Calculated properties

According to vdW-DF-cx, AuBiF4 [Cmmm, no. 65] has a calculated direct band gap of 0.451 eV. At the GGA-PBE level, HfZr3Cu2 [P2/m, no. 10] (applied [001]–[010] shear of +3%) shows a near-Fermi-level density of states (DOS, window half-width ≈ 0.4 eV) of 0.691 states/eV per atom, an energy relative to the unstrained structure of 3.283 meV/atom and a τ_shear of 1.849 GPa. At the GGA-PBE level, NaNO3 [R32] (+4.5% shear strain between [1-100] and [0001]) shows a static dielectric constant of 6.6. When unstrained NaNO3 (phase not stated) is measured, the static permittivity is 6.85 (292 K, at 0.2 MHz). At the GGA-PBEsol level, WIr2Al [Fm-3m, no. 225] shows a near-Fermi-level density of states (DOS, window half-width ≈ 0.2 eV) of 1.359 states/eV per atom and an average electron speed at the Fermi level of 2.653 10⁵ m/s. According to GGA-PBE, ScCr4Sb2 [P4_2nm, no. 102] has a volume of 16.8 Å³/atom. According to GGA-PBEsol, NiAl2 [Fm-3m, no. 225] (at the lattice parameters of RhAl2) has a near-Fermi-level density of states (DOS, window half-width ≈ 0.2 eV) of 0.464 states/eV per atom, an average electron speed at the Fermi level of 8.654 10⁵ m/s and a largest atomic spin magnetic moment of 0.000 μB. At the SevenNet-l3i5 (machine-learned potential) level, alpha-Co (-3% (0001) biaxial strain) (remark: without LO-TO splitting) shows an ω_max(Γ) of 256 cm^-1. According to LDA+U, PbMnI4 [R-3m] (+1% biaxial strain in the (0001) plane) has a magnetic moment per atom of 0.83 Bohr magnetons per atom. According to GGA-PBE, Ti4C3N [R-3m] (-1% biaxial strain in the (0001) plane) has a unit-cell parameter a of 3.021 Å, a cell parameter along the c axis of 30.02 Å, a density ρ of 5.071 g/cm^3, a mean distance to the closest neighbouring atom of 2.130 Å, a shortest C nearest-neighbour distance of 2.114 Å and a longest C bond length in the first coordination shell of 2.171 Å. At the PBE+D3 level, CdZnSSe [Pmm2, no. 25] (+2.25% (100) biaxial strain) shows a volume of 24.3 Å³/atom. According to DFT-LDA, TaBaSe2 [P-6m2] (remark: doubtful: it includes the strain energy of another functional's geometry) has an E_f of -0.74 eV/atom. According to r²SCAN, IrCu2Al3 [Cmmm, no. 65] (+3.6% (001) biaxial strain) has a longest Al bond length in the first coordination shell of 3.082 Å and a lattice strain perpendicular to the (001) planes of -3.537 %. At the GGA-PBEsol level, a two-dimensional crystal of Sn2Ge2P2IBr (in-plane εxx = εyy = -0.75%) shows an average electron effective mass of 0.20 m0. At the SCAN level, spinel CdY2S4 [Fd-3m, no. 227] shows a volume of 25.3 Å³/atom. According to DFT-LDA, Zn3In2S6 [P3m1, no. 156] (remark: doubtful: the gap is so narrow that the bands may be crossed or inverted) has a calculated direct band gap of 0.043 eV. In experiments on it, the band gap is 2.8 eV (optical absorption). At the GGA-PBEsol level, HfWN2 [P-6m2, no. 187] shows a density ρ of 15.26 g/cm^3, a mean distance to the closest neighbouring atom of 2.175 Å, a unit-cell parameter a of 2.942 Å, a cell parameter along the c axis of 5.666 Å and an average distance from the W site to its 6 nearest neighbors of 2.136 Å. According to GGA-PBEsol, In2O3 [P-3m1, no. 164] (remark: without LO-TO splitting) has an ω_max(Γ) of 518 cm^-1. Measurements on In2O3 (Ia-3) find a highest zone-centre phonon of 636 cm⁻¹ (at 10 K, by Raman spectroscopy, on a single crystal). According to r2SCAN+rVV10, HfMoSeTe3 [P3m1, no. 156] (+2% (0001) biaxial strain) has a near-Fermi-level density of states (DOS, window half-width ≈ 0.2 eV) of 0.194 states/eV per atom. According to B3LYP, Cd2Zn2S3Se [P3m1, no. 156] has a calculated direct band gap of 2.185 eV. At the GW (G0W0@PBE) level, cubic Li3Bi shows a calculated direct band gap of 1.883 eV. According to GGA-PBE, Mg2SSe [P-4m2, no. 115] (-1% (001) biaxial strain) has a half-trace of the in-plane stress tensor (compression negative) of -0.516 GPa. At the PET-OMAD-S+D3(BJ) (machine-learned potential) level, MgCd2ZnS4 [I-4, no. 82] shows an E_f of -0.92 eV/atom. At the GGA-PBE level, BaSrZrTiO6 [Pmm2] (+0.75% uniaxial strain along [001]) (remark: doubtful) shows a hole conductivity effective mass (directional harmonic mean) of 1.332 m0. According to HSE, SnGeO4 [P-3m1, no. 164] (+1% (0001) biaxial strain) has a calculated direct band gap of 2.789 eV.